First-principles data

According to DFT (PBE), FeNiB2 (iron nickel boride) (#38) (under uniaxial strain of +2.4% in the [010] direction, other dimensions fixed) has a calculated VBM–CBM gap of 0.00 eV.
At the GW (G₀W₀@PBE) level, TiZrO4 (titanium zirconium oxide) (#166) shows a calculated VBM–CBM gap of 2.89 eV. Measurements on TiZrO4 (alloy, Pbcn) find a band gap of 3.65 eV (diffuse reflectance at room temperature).
According to HSEsol, BaBiO2Cl (Cmcm) (-2% biaxial strain in the (001) plane) has a calculated VBM–CBM gap of 4.39 eV. When unstrained BaBiO2Cl (Cmcm) is measured, the band gap is 3.71 eV (powder, UV-vis diffuse reflectance).
According to HSE06@PBE, a free-standing 2D crystal of MoWTe4 (molybdenum tungsten telluride) (isotropic in-plane strain of -0.75%) has a calculated VBM–CBM gap of 1.68 eV.
At the LAK level, ZnHgSTe (#156) (under 6 GPa) shows a calculated VBM–CBM gap of 0.00 eV.
At the HSEsol level, FeAs2S4 (#62) (under 3 GPa) (remark: doubtful) shows a calculated VBM–CBM gap of 1.72 eV.
At the DFT (PBEsol) level, Al4Ga2PAs5 (#156) shows a calculated VBM–CBM gap of 0.99 eV.
According to HSE06 hybrid DFT, a sheet of HfSnSeS3 (-0.8% uniaxial strain in its plane, at right angles to a shortest lattice vector) has a calculated VBM–CBM gap of 0.97 eV.
At the DFT (PBE) level, a free-standing 2D crystal of NbSSe (isotropic in-plane strain of +1.5%) shows a calculated VBM–CBM gap of 0.00 eV.
According to DFT (PBEsol), Pb2SeTe (#123) (under 1.5 GPa) has a calculated VBM–CBM gap of 0.00 eV. Experimentally, PbSe0.5Te0.5 (alloy, Fm-3m) at ambient pressure has a band gap of 0.3 eV (300 K, optical gap).
According to GW (G₀W₀@PBE), Ca3AsSb (#25) ((001) in-plane biaxial strain of +1%) has a calculated VBM–CBM gap of 1.55 eV.
According to DFT-LDA, ZnS (zinc sulfide) (#156) has a calculated VBM–CBM gap of 2.14 eV. In experiments on ZnS (phase not stated), the band gap is 3.8 eV (direct).
According to HSE06@PBE, 4H-GeC (#186) (starting from the P63mc structure) has a calculated VBM–CBM gap of 2.98 eV.
At the HSE06 hybrid DFT level, a free-standing 2D crystal of VReS4 (vanadium rhenium sulfide) (isotropic in-plane strain of +1%) shows a calculated VBM–CBM gap of 1.46 eV.
According to r2SCAN meta-GGA, InSc2GaN4 (I-4m2) has a calculated VBM–CBM gap of 1.93 eV.
According to vdW-DF-C09, Li2AgBi (Pm-3m) has a calculated VBM–CBM gap of 0.00 eV.
According to HSE06@PBE, ZnCd5S5Se (#156) (under 1.5 GPa) has a calculated VBM–CBM gap of 1.59 eV.
According to r2SCAN+D3(BJ), AuAlI4 (gold aluminum iodide) (#166) (under 1 GPa) has a calculated VBM–CBM gap of 0.00 eV.
According to LAK, a free-standing 2D crystal of ZrTiS6 (zirconium titanium sulfide) (isotropic in-plane strain of +1.5%) has a calculated VBM–CBM gap of 1.17 eV.
At the DFT (PBEsol) level, MgZnSe2 (magnesium zinc selenide) (#166) (+2% uniaxial deformation along [0001]) shows a calculated VBM–CBM gap of 0.18 eV.
According to r2SCAN meta-GGA, GaN5O14 (I-4) has a calculated VBM–CBM gap of 2.07 eV.
According to HSE06 hybrid DFT, Ga4P3As (#25) has a calculated VBM–CBM gap of 1.99 eV. As measured, GaP0.75As0.25 (alloy, F-43m) has a band gap of 2.12 eV (300 K, indirect, single-crystal epitaxial film, optical measurement).
At the DFT (PBEsol) level, Co3S4 (Fd-3m) (+1.5% biaxial strain in the (110) plane, other dimensions held) shows a calculated VBM–CBM gap of 0.00 eV.
According to HSE06@PBE, GeSiO4 (#18) has a calculated VBM–CBM gap of 5.23 eV.
At the DFT-LDA level, S (#154) (under uniaxial strain of +3% in the [1-100] direction, other dimensions fixed) shows a calculated VBM–CBM gap of 1.65 eV. Experiment gives unstrained S (Fddd) a band gap of 2.5 eV.
At the DFT (PBEsol) level, Ni2HfTiO6 (nickel hafnium titanium oxide) (#146) (+1.6% (0001) biaxial strain, out-of-plane dimension fixed) shows a calculated VBM–CBM gap of 0.83 eV.
At the PBE+D3 level, AuNaClI (#25) (lattice fixed to that of CuAuClI) shows a calculated VBM–CBM gap of 0.34 eV.
At the rSCAN level, ScGaGe (scandium gallium germanide) (#194) shows a calculated VBM–CBM gap of 0.00 eV.
According to RPBE, B2 AlCo (under uniaxial strain of +2% in the [111] direction, other dimensions fixed) has a calculated VBM–CBM gap of 0.00 eV. When unstrained AlCo (Pm-3m) is measured, the band gap is 0 eV (metallic, no gap).
At the DFT (PBEsol) level, the Co-Pd-Ni compound Co10Pd5Ni (#6) (under uniaxial strain of +2% in the [001] direction, other dimensions fixed) shows a calculated VBM–CBM gap of 0.00 eV.
According to DFT (PBEsol), Cs2CdPbBr6 (cesium cadmium lead bromide) (#225) ((001) in-plane biaxial strain of -1%) has a calculated VBM–CBM gap of 1.61 eV.
According to PBE+D3, Ga2PBi (#160) (-3% uniaxial deformation along [0001]) has a calculated VBM–CBM gap of 0.00 eV.